DFT results

formula & symmetry & case & method & E$_{vac}$ − E$_{F}$ [eV] & experimental value \\
\hline
BiCu(001) & Pmma & - & optB86b-vdW & 4.0 & - \\
Sc$_{3}$LiS$_{4}$(0001) & R-3m & - & r²SCAN & 2.4 & - \\
SnInPt(110) & F-43m & - & r²SCAN & 4.6 & - \\
CoPt2Cu & R-3m & (10-14) surface & r²SCAN & 5.2 & - \\
Ag(111) & - & - & r²SCAN & 4.4 & work function 4.6 eV (fcc, (111) face, 300 K, UPS secondary electron cutoff) \\
Ga$_{5}$Mn$_{2}$(210) & P4/mbm & - & r²SCAN & 4.4 & - \\
PdTiSi(001) & Pnma & - & r²SCAN & 4.2 & - \\
GaMg$_{4}$Ba(102) & Pmma & - & r²SCAN & 3.0 & - \\